Simulation summary

When CO2 adsorbed on α-cristobalite SiO2(101) with 2.4 × 10¹⁴ OSiMe3 and 2.4 × 10¹⁴ OH per cm² (intact molecule, surface coverage 0.61 nm^-2) is calculated with r²SCAN+rVV10 (remark: one of several forms of this termination; at best metastable, as a reacted form is lower in r2SCAN+rVV10), the d_min(H···O) for O-H···O hydrogen bonds donated by the surface is 2.08 Å and the largest adsorption-induced change in C-O bond length is 0.001 Å. We ran rev-vdW-DF2 on BH2OH* → BHOH* + H* on Ru(0001) and found that its d(B–H) at the transition state for the bond being cleaved is 1.77 Å, its transition-state imaginary-mode wavenumber with immobile slab atoms, sign dropped is 277 cm^-1 and its net QTAIM charge on the adsorbate in the transition state is -0.15 e. When an O atom (bonded to 1 In, 1 Ga and 1 Zn; 2.61 Å from the defect) at an O vacancy holding one H (charge +1; as H on metal; the missing O was bonded to 1 In, 1 Ga and 1 Zn; nearest metals Ga at 1.8 Å, Zn at 1.9 Å, In at 2.2 Å, Zn at 3.2 Å and Ga at 3.2 Å) in amorphous InGaZnO4 quenched at 270 K/ps is calculated with DFT (r2SCAN) (remark: such values missed their lab check; a learned potential made the glass), the C_Q(¹⁷O) is 5.40 MHz and the ηQ is 0.05. When the reaction H2O(g) → OH* + H* (dissociative adsorption) at neighbouring atoms of two dimers in one row (bare Si and bare Si) on clean Si(001)-2x1 (surface cell area 2.36 nm²) is calculated with r²SCAN+rVV10, the d(O–Si) at the TS (bond formed) is 1.80 Å, the d(H–Si) at the TS (bond formed) is 1.86 Å, the TS bond length of the O–H bond that is cleaved is 1.27 Å and the lower limit of the transition-state imaginary frequency is 1255 cm^-1. We ran r²SCAN+rVV10 on rescaled PBEsol geometries on the (243) surface of Rh in Fm-3m (unreconstructed, vicinal to (111)) (remark: not checked against measurements; run without spin, though a magnetic state lies lower) and found that its surface energy σ is 3.0 J m-2. When the reaction SiMe3(NMe2) → C5H14NSi* + H* (by C-H scission; SiMe3(NMe2) = (dimethylamino)trimethylsilane) on CoSi2(111) terminating in a Si-Co-Si sandwich layer, without adsorbates (1.10 nm² surface unit cell) is calculated with RPBE//r²SCAN+rVV10 (remark: r2SCAN+rVV10 missed its lab check on barriers), the energy barrier with respect to the adsorbed state is 0.29 eV and the saddle-point energy relative to the isolated reactants is 0.74 eV. We ran r²SCAN + T-matrix and Boltzmann transport on a Ca atom occupying a Zn lattice site in zinc oxide ZnO (charge state 0, defect concentration 1×10²⁰ cm⁻³, orientational average) (remark: this method missed its lab check) and found that its κL (300 K, boundary MFP 20 nm) is 10.1 W/(m·K), its κL (300 K, boundary MFP 100 nm) is 18.6 W/(m·K) and its κL (300 K, boundary MFP 1000 nm) is 28.6 W/(m·K). We ran HSE06-D3//r²SCAN+rVV10 on BCl3 adsorbed on Si0.5Ge0.5(100) with OH on the Si and H on the Ge of each dimer, on alternate sides of the row (intact molecule, surface coverage 0.82 nm^-2) (remark: not checked against measurements; one random arrangement of the alloy) and found that its adsorption energy, negative when adsorption is favourable is -1.01 eV. We ran one-shot HSE06 on r²SCAN+rVV10 orbitals and geometries on a vacuum-separated Hf0.5Zr0.5O2 (110) slab containing 8 cation planes and constructed from the non-centrosymmetric orthorhombic structure (space group Pca2_1) (polar axis: c, ordering: alternate Hf/Zr planes, surface substitution: O → 2 F, count on each face: 3 per 37 Å² cell) (remark: not checked against measurements) and found that its polymorph energy of the bulk from which the slab was cut, measured from the monoclinic (P21/c) bulk is 66.7 meV per cation. When the dissociation of adsorbed HCOOH into adsorbed HCOO and H on CH2CHCH2-precovered Mo(110) (2.7 CH2CHCH2 per nm²) (1.12 nm² surface supercell) is calculated with optB88-vdW//rev-vdW-DF2 (remark: the same calculation in rev-vdW-DF2 missed its lab check on clean surfaces' barriers; the barrier may be too high, as the path starts above the reactants' lowest state), the forward activation barrier from the adsorbed reactant is 0.58 eV, the transition-state energy relative to the separately adsorbed products is 1.99 eV and the transition-state energy relative to that on the clean surface, both referenced to the gas phase is 0.21 eV. We ran TASK on r²SCAN geometries on Si3Ge (P-4m2) at a substitutional B doping level of 1.5×10²¹/cm³ (4.17% of Si positions) (ordered alloy, periodic array of neutral dopants, site beside 4 Si, at the undoped r2SCAN lattice, site symmetry -42m, no spin-orbit coupling) (remark: the same calculation in HSE06 missed its lab check; another form is close in energy, and other methods may prefer it) and found that its optical effective mass m*_opt (undoped host, rigid bands, same hole concentration) is 0.344 m_e and its ħω_p (unscreened, undoped host in the RBA, equal hole density) is 2.46 eV. When a C atom occupying an O lattice site in orthorhombic hafnium oxide HfO2 in Pca2_1, #29 (charge +3, spin 1/2, on the O site with 4 Hf at a mean 2.18 Å, about C1 symmetry, nucleus: Hf with 6 O at 2.05 to 2.18 Å and 1 C at 2.35 Å, 2.35 Å from the atom with the most spin) is calculated with DD-PBE0 on HSE06 geometries (remark: the electron may be partly the host's own), the atomic spin population (Voronoi partitioning) is 0.056 electrons. When the ligand transfer O* + NbCl5 → O-NbCl4* + Cl*, which hands Cl to a top In atom (originally bonded to 5 O) on clean bixbyite In2O3(111) (surface unit cell of 1.78 nm²) is calculated with r²SCAN+rVV10 (remark: not checked against measurements; other bonds change too), the energy change from the separated reactants to the product is -3.89 eV and the reaction energy ΔE = E(product) − E(separated reactants), most favorable site found is -3.50 eV. When HBr on bare h-La2O3(0001) (coverage 0.83 per nm², reacted: split into Br (on La) and H (on O), 1 Br-H bond opened) is calculated with HSE06-D3//r²SCAN+rVV10 (remark: not checked against measurements; other products may be lower), the reactive adsorption energy E_ads vs. gas-phase adsorbate (more negative = stronger binding) is -2.33 eV. When the (110) surface of IrSi in Pnma (outer planes as cut: Si/Ir2/Si/Si at depths of 0.0/0.5/1.0/1.4 Å, axes: 5.6 × 3.3 × 6.3 Å) is calculated with RPBE//rev-vdW-DF2 (remark: not checked against measurements), the vacuum work function is 4.7 eV. As measured, IrSi (Pnma) has a work function of 5.08 eV (photoemission in UHV). We ran r²SCAN-D4//ωB97X-D3(BJ) on the gas-phase dissociative ionization e⁻ + CrO2Me2 → Cr(O)Me2⁺ + O + 2 e⁻ (remark: not checked against measurements; the double hybrid and the other functionals disagree) and found that its thermodynamic threshold energy at 0 K is 13.99 eV. We ran HSE06 ΔSCF on r²SCAN geometries on a Ga atom (with a share of the trapped electrons; neighbours O at 1.86, 1.90 and 1.97 Å; nearest metal Zn at 2.46 Å; 3.35 Å from the defect) at interstitial H (charge -1; as a hydroxyl; nearest metals Ga at 2.3 Å, Zn at 2.8 Å, Ga at 3.0 Å, Ga at 3.1 Å and Ga at 3.1 Å) in amorphous gallium zinc oxide with an atomic Ga:Zn ratio of 5:1 (remark: not checked against measurements; a learned potential made the glass; metals trap two of the electrons, and in HSE06 such forms are almost never as stable as charge +1; without the cell's charged background, about 0.2 eV higher per unit of positive charge) and found that its XPS chemical shift ΔEb of the Ga 2p level relative to its mean in the defect-free film is -0.91 eV. When the reaction [C6H4N3]* + Ru(tmm)(CO)3 → [C6H4N3]Ru(tmm)(CO)2* + CO (Ru(tmm)(CO)3 = tricarbonyl(trimethylenemethane)ruthenium) at a full inhibitor layer of benzotriazole (bound by benzotriazole → C6H4N3* + ½ H2; 4.7 per nm²) on bare (111) face of copper (10 Pa gas pressure, 1.48 nm² cell) is calculated with transition-state theory on r²SCAN+rVV10 (remark: not checked against measurements; from a constrained structure, not a true saddle; with estimated vibrations), the log10(ν / s⁻¹) of the reaction out of the adsorbed state at 250 °C is 13.0 and the log10 of the rate constant from the adsorbed state in s⁻¹ at 250 °C is -28.8. We ran ωB97M-V/C-PCM//B3LYP-D4 on Si–Cl bond cleavage in SiCl2(OH)-Cl by F⁻ in aqueous solution (plus 3 explicit H2O, etchant conc. 1 M, proceeding associatively) (remark: this method missed its lab check) and found that its activation free energy at 25 °C (largest rise from the reactants or any earlier minimum) is 30.6 kJ mol⁻¹ and its log10 of the Eyring rate constant per bond (s⁻¹) at 25 °C and 1 M etchant is 7.4. When PF3-adsorbed hydroxylated α-Al2O3 (0001) surface, 15.3 bridging OH groups/nm² (intact molecule, surface coverage 0.73 nm^-2) is calculated with r²SCAN+rVV10, the substrate deformation energy E_def,sub is 0.03 eV, the distortion energy of the adsorbate, E_dist,ads is 0.02 eV, the adsorbate-surface interaction energy E_int at the adsorbed geometry is -0.55 eV, the adsorption energy contribution from nonlocal vdW correlation is -0.20 eV, the change in vibrational zero-point energy (ZPE) due to adsorption is 0.02 eV and the highest-frequency harmonic mode of the adsorbate is 842 cm^-1. When the reaction TiF4(g) + 5/2 [AlI3]2(g) + 13/2 H2(g) → Al3Ti(s) + 2 AlF2I(g) + 13 HI(g) is calculated with ωB97M(2) with measured sublimation enthalpies and rev-vdW-DF2's formation energy of the solid (remark: the same calculation in ωB97M-V missed its lab check), the ΔHr at 298 K is 13.56 eV. We ran DFT (PBEsol) on layered hexagonal (held flat) Al0.75Sc0.25N with Y on 16.7% of the cation sites (clamped to the wurtzite phase's (0001) plane at -2% biaxial strain, one quasi-random Al28Sc12Y8N48 cell) (remark: not checked against measurements) and found that its energy relative to the wurtzite film is 303.8 meV per formula unit. We ran ωB97M-V//ωB97X-D3(BJ) on the gas-phase dissociation ZrCl3(dmp)⁻ → ZrCl2(dmp) + Cl⁻ (dmp: 3-dimethylaminopropyl) (remark: not checked against measurements) and found that its ΔE of dissociation at 0 K is 2.23 eV. When Y-doped polar orthorhombic HfO2 (Pca2₁) with Y on 6.25% of cation sites and charge-compensating vacancies on 1.56% of O sites ((001) layer biaxially strained by -2%, one Hf30Y2O63 quasirandom cell, no configurational averaging) is calculated with DFT (r2SCAN) (remark: not checked against measurements), the a-axis lattice constant is 5.156 Å, the unit-cell parameter b is 4.945 Å and the c is 5.155 Å. We ran rev-vdW-DF2//r²SCAN+rVV10 on atomic Cl adsorbed on the clean GaP(110) surface (0.80 adsorbates per nm²) (remark: the same calculation in r2SCAN+rVV10 missed its lab check) and found that its adsorption energy, negative when adsorption is favourable is -2.49 eV and its E(adsorbate/surface) − E(surface) − ½E(Cl2) is -1.08 eV. When the reactant complex of the gas-phase abstraction Ru(dmbd)(CO)3 + H → Ru(CH3C(CH2)C(CH2)CH2)(CO)3 + H2 (doublet; dmbd: 2,3-dimethylbutadiene) is calculated with ωB97M-V//ωB97X-D3(BJ) (remark: not checked against measurements), the ΔH_298 with respect to the isolated reactants is -77.6 kJ mol⁻¹. We ran transition-state theory on optB88-vdW//r²SCAN+rVV10 (no better than guessing on published processes) on the initial uptake of tetrakis(tert-butoxo)hafnium with no inhibitor on bare Cu(111) surface versus an amorphous Si3N4 surface with 4.3 NH2 per nm² and 4.3 NH per nm² (partial pressure of the precursor: 10 Pa) (remark: r2SCAN+rVV10 missed its lab check on sticking probabilities; first steps on ideal surfaces, not a film's selectivity; one patch of a glass that a learned potential made; the slab has a lower form; this approach missed its lab check on selectivity) and found that its lg of the substrate-to-substrate uptake rate ratio, Cu(111) divided by Si3N4, T = 150 °C is -0.5. When a pair of substitutional Cu and In atoms on the Ag sublattice of cubic Ag in Fm-3m, #225 (cell with 108 lattice sites, actual separation 5.02 Å, nominal site separation 5.03 Å, 2 mutual host neighbours) is calculated with DFT (r2SCAN) (remark: this method missed its lab check on indium's pairs in Cu and Ag), the binding energy of the complex (positive if association is favoured) is 0.001 eV. We ran rev-vdW-DF2 on PF adsorbed on the Si-terminated NiSi2(111) surface and found that its shortest P–Ni bond length between adsorbate and surface is 2.35 Å, its shortest P–Si bond length between adsorbate and surface is 2.38 Å and its F–P bond length in the adsorbate is 1.63 Å.